When ZrTi2Ru3 (space group P4/mmm) is calculated with PET-MAD-S 1.6 (machine-learned potential), the average volume per atom is 15.6 Å^3/atom.

We ran PBEsol+SOC on RbZn4P2As (space group P4/mmm) and found that its average volume per atom is 20.7 Å^3/atom.

We ran EAM (force field) on Ta5W (space group P4/mmm) and found that its average volume per atom is 17.6 Å^3/atom.

We ran r2SCAN+SOC on HfZrN (space group Pmn21) and found that its average volume per atom is 15.7 Å^3/atom.

We ran DFT (PBEsol) on Sn3S2Se (space group Cmcm) and found that its average volume per atom is 24.6 Å^3/atom.

When Y2AsN (space group P4/mmm) is calculated with HSE06 hybrid DFT, the average volume per atom is 19.8 Å^3/atom.

We ran PET-OMat-S+D3(BJ) (machine-learned potential) on Cd6Zn2Se5Te3 (space group P3m1) and found that its average volume per atom is 29.3 Å^3/atom.

We ran DFT-LDA on NaCl-type gallium(III) nitride and found that its average volume per atom is 9.3 Å^3/atom. In the lab, GaN (P63mc) shows a volume of 11.52 Å³/atom (diffraction).

When ordered InAs0.5Sb0.5 (space group P4/nmm) is calculated with AM05, the average volume per atom is 25.8 Å^3/atom.

When RbKTl2Br2Cl2 (space group P2/m) is calculated with HSE06 hybrid DFT, the average volume per atom is 37.1 Å^3/atom.

We ran mBEEF on ordered Cs0.5Rb0.5AuSe (space group Amm2) and found that its average volume per atom is 37.3 Å^3/atom.

When Rb2NaInF6 (space group I4/m) is calculated with DFT (PBEsol), the average volume per atom is 16.4 Å^3/atom.

We ran HSE06 hybrid DFT on Au2AgBi3In2 (space group C222) and found that its average volume per atom is 24.4 Å^3/atom.

We ran r2SCAN+D3(BJ) on Ba3BPO3 (space group P63/mmc) and found that its average volume per atom is 22.1 Å^3/atom. Measurements on Ba3BPO3 (P63/mmc) find a volume of 22.13 Å³/atom (diffraction).

When BaSrMgWO6 (space group F-43m) is calculated with r2SCAN meta-GGA, the average volume per atom is 12.9 Å^3/atom.

When TiRh2Al3 (space group P4/mmm) is calculated with HISS, the average volume per atom is 13.9 Å^3/atom.

When iron platinum (space group P4/nmm) is calculated with MS-PBEl (remark: doubtful: it relaxed to a cell whose proportions differ from the given one's by over 8%), the average volume per atom is 13.6 Å^3/atom. Measurements on FePt (P4/mmm) find a volume of 13.70 Å³/atom (diffraction).

We ran r2SCAN meta-GGA on Ag5Pd (space group R32) and found that its average volume per atom is 16.8 Å^3/atom.

When Mg2YAg (space group F-43m) is calculated with DFT (PBEsol), the average volume per atom is 21.6 Å^3/atom.

When ordered Mg0.5Zn0.5S (space group P3m1) ((0001) biaxial strain, ε = -1.2%) is calculated with PET-OMat-S+D3(BJ) (machine-learned potential), the average volume per atom is 20.6 Å^3/atom.

We ran DFT (PBEsol) on Al4Se3S2 (space group C2/m) and found that its average volume per atom is 19.3 Å^3/atom.

We ran PET-OMAD-S (machine-learned potential) on Mo2RhNi (space group Pmmm) and found that its average volume per atom is 13.5 Å^3/atom.

We ran HSE06+D3(BJ) on ScSbS2F2 (space group Pmn21) and found that its average volume per atom is 19.7 Å^3/atom.

When Y3Sc2In2N7 (space group R-3m) is calculated with r2SCAN meta-GGA, the average volume per atom is 13.1 Å^3/atom.

We ran PET-OMat-S+D3(BJ) (machine-learned potential) on wurtsalt ZnZrN2 and found that its average volume per atom is 12.2 Å^3/atom.

We ran r2SCAN+SOC on orthorhombic SrCuO2 (at 7.5 gigapascals) and found that its average volume per atom is 13.3 Å^3/atom.

When Y6Si3TeS2 (space group C2/m) is calculated with MACE-MPA-0 (machine-learned potential), the average volume per atom is 24.5 Å^3/atom.

When SnPbGe3Si3 (space group Pm) is calculated with r2SCAN meta-GGA, the average volume per atom is 24.9 Å^3/atom.

We ran DFT (PBEsol) on ordered GaP0.5Sb0.5 (space group R3m) ((0001) biaxial strain, ε = +1.2%) and found that its average volume per atom is 24.6 Å^3/atom.

When BaHgPH (space group P4/nmm) is calculated with r2SCAN meta-GGA, the average volume per atom is 22.3 Å^3/atom.

When Ba2MgSe3 (space group Immm) is calculated with PET-MAD-S 1.6 (machine-learned potential), the average volume per atom is 30.9 Å^3/atom.

When Rh2B (space group Pnnm) is calculated with PET-OMat-S (machine-learned potential), the average volume per atom is 12.1 Å^3/atom.